CaZnGaSiP [P3m1, no. 156] / DFT-HSE06 / calculated bandgap energy 0.49 eV
SrSiN2 [I-42d, no. 122] / r²SCAN+rVV10 / calculated bandgap energy 3.82 eV; vs measured: SrSiN2 (P21/c): optical gap = 4.2 eV (roughly, at an unstated temperature)